Crystal & Case & Method & Lowest optical-branch frequency at the BZ center (negative for an imaginary mode) [1/cm] & Relative permittivity εr (electronic contribution, averaged over directions) & Orientationally averaged refractive index in the long-wavelength limit & Extraordinary minus ordinary refractive index & lab value \\
\hline
rock-salt calcium oxide & biaxially strained by -0.8% in the (111) plane & r2SCAN+D3(BJ)-ATM & 298.1 & 3.533 & 1.880 & 0.006 & unstrained CaO (Fm-3m): electronic permittivity = 3.27; unstrained CaO (lime, Fm-3m): refractive index = 1.84 (average index) \\